HSE06 run on cubic CsYbBr3, chlorine on the bromine site (ClBr), 1 out of 24 finished: substitutional energy = -0.37 eV
r²SCAN+D4 run on CdZn2S2Se (space group R3m) finished: mean atomic volume = 22.1 Å³ per atom
PBEsol run on CaHgI2 (space group R-3m) (remark: doubtful: it relaxed to a cell whose proportions differ from the given one's by over 8%) finished: Debye temperature (elastic) = 95.91 K
r2SCAN run on KInF3 (space group R-3) finished: calculated band gap E_g = 3.31 eV
MACE-MPA-0 (machine-learned potential) run on CdGeTeO6(11-20) surface (space group P312), 10.1 Å thick film finished: specific surface energy = 1.08 J/m²
HSE06 run on Cu2CoBr4 (space group I-42m) finished: net magnetic moment μ = 0.43 μB/atom
PET-OMat-S (machine-learned potential) run on AgTeSe4(110) surface (space group P2/c), 7.9 Å thick film finished: specific surface energy = 0.05 J/m²
r2SCAN run on Ba5Nb4O15 (space group P-3m1), manganese on the niobium site (MnNb) (3-fold site), 1 out of 4 finished: total spin moment per cell = 2 μB, maximum spin magnetic moment on a single atom = 1.816 μB
r2SCAN run on Rh2Co, (0001) thin film, parent-cubic {111} orientation, thickness of about 13 Å, with replacement of the outermost rhodium by silver finished: WF = 4.78 eV
rev-vdW-DF2 run on Ge4SSe3 (space group Cmc21), sheet, 2 layers (remark: doubtful) finished: electron band mass = 2.11 mₑ
HSE06 run on MgYAl (space group P-62m) finished: N(E) within ~0.2 eV of E_F = 0.158 states/eV per atom
N12 run on CaMg2S3 (space group P-3m1) finished: C13 = 41.48 GPa, C33 = 139.1 GPa, C44 = 49.50 GPa, Poisson's ratio from the Hill-averaged bulk and shear moduli = 0.233, polycrystalline longitudinal sound velocity = 7.029 km/s, S-wave velocity of the polycrystalline material = 4.148 km/s
MS-B86bl run on Cr2Se2ClI (space group Pmm2) (remark: doubtful: it includes the strain energy of another functional's geometry) finished: formation energy from the elements = -0.70 eV atom⁻¹
r²SCAN+D3(BJ) run on ordered Hf0.5Ti0.5S0.5Se1.5 (space group Pm), two-dimensional crystal, 1-layer slab finished: formation energy from the elements = -1.39 eV atom⁻¹
GLLB-SC run on CuPt-ordered GaP0.5As0.5(11-20) surface (space group R3m), 7.8 Å thick film finished: calculated band gap E_g = 2.09 eV; vs experiment: bulk GaP0.5As0.5 (alloy, F-43m): band gap 2.0 eV (300 K)
optPBE-vdW run on PdPtNi2GeTi (space group P4mm) (remark: doubtful: the average over energy may be far from the value at the Fermi level itself, and can even change the other way) finished: N(E) within ~0.4 eV of E_F = 0.517 states/eV per atom
LDA run on TeSe5 (space group C2) (remark: doubtful: it includes the strain energy of another functional's geometry) finished: formation energy from the elements = 0.01 eV atom⁻¹
optPBE-vdW run on Pd4Au3Sn2 (space group C2/m), (001) surface, 8.4 Å film (remark: doubtful: it includes the strain energy of another functional's geometry) finished: specific surface energy = 1.19 J/m²
r2SCAN run on pyroxene-type FeGeO3(110) surface, 13.0 Å thick film finished: mean nearest-neighbour distance = 1.796 Å, slab thickness between the outermost nuclei = 12.84 Å, shortest interatomic distance = 1.716 Å
LDA run on CoPt3Cu3(11-20) surface (space group R3m), 6.6 Å thick film finished: net magnetic moment μ = 0.25 μB/atom
r2SCAN run on KNbO3 (space group Pm), Rh substituting for Nb, 1 in 6 finished: total spin moment per cell = 2 μB, maximum spin magnetic moment on a single atom = 0.864 μB
HSE06 run on half-Heusler ZrNiGe (space group F-43m) finished: calculated largest gap near E_F = 0.826 eV, calculated electronic gap between occupied and empty levels = 0.826 eV
PET-OMat-S (machine-learned potential) run on Y2Ru3CoSi4 (space group P-4m2), neutral missing ruthenium atom (VRu) (site 2 of 3), pure-element reservoirs, 30-atom supercell finished: ΔE_f = 2.34 eV
PBEsol run on M-GdTaO4(010) surface, 5.5 Å thick film finished: net magnetic moment μ = 1.17 μB/atom
r2SCAN run on CoMn2TiO6 (space group R3), magnesium on the manganese site (MgMn) (site 1 of 2), 1 out of 8 finished: substitutional energy = -1.02 eV
vdW-DF-cx run on Cd5S2Se3 (space group I-4m2), neutral Cd vacancy (next to 4 Se), 30-atom cell, from the pure elements (remark: doubtful: it includes the strain energy of another functional's geometry) finished: ΔE_f = 3.37 eV
HSE12 run on CsCOF3 (space group P21/c), aluminum on the carbon site (AlC), x_Al = 12.5% finished: calculated electronic gap between occupied and empty levels = 4.075 eV, total spin moment per cell = 1 μB, maximum spin magnetic moment on a single atom = 0.741 μB
r2SCAN run on CsCu5Se3 (space group Pmma), (100) surface, 19.8 Å film (remark: doubtful: the gap is so narrow that the bands may be crossed or inverted) finished: calculated band gap E_g = 0.05 eV; vs experiment: bulk CsCu5Se3 (Pmma): band gap 1.4 eV (optical absorption)
r²SCAN+D3(BJ) run on WMoSSe3 (space group Pm) finished: mean atomic volume = 19.9 Å³ per atom
HSE06 run on LiRaFeF6(11-20) surface (space group P312), 8.0 Å thick film finished: maximum spin magnetic moment on a single atom = 4.255 μB
r2SCAN run on Mg4La2IrCu (space group Amm2), neutral interstitial oxygen (O_{i}), 24-atom supercell finished: largest displacement of a host atom = 0.234 Å
r²SCAN+D3(BJ) run on GaS (space group R-3m), tellurium on the gallium site (TeGa), 1 out of 14 finished: a = 3.656 Å, c = 23.10 Å, average distance from the impurity site to the 4 nearest atoms = 2.747 Å, volume change per atom = 3.245 %